Calculated properties

CsLiCu2Cl6 in I-4m2 (1.5 GPa) was studied in r2SCAN, where its cell volume per atom equals 22.5 Å³/atom.
When NbN (P63/mmc) is measured, the volume is 10.55 Å³/atom (diffraction). δ′-niobium(III) nitride was studied in r2SCAN, where its cell volume per atom equals 10.9 Å³/atom.
Within PET-OMat-S (machine-learned potential), ordered Sc0.5Al0.5N in P4/mmm is found to have a cell volume per atom of 10.2 Å³/atom.
Within PET-OMAD-S+D3(BJ) (machine-learned potential), In2GaN3 in Cmc2_1 is found to have a cell volume per atom of 13.7 Å³/atom.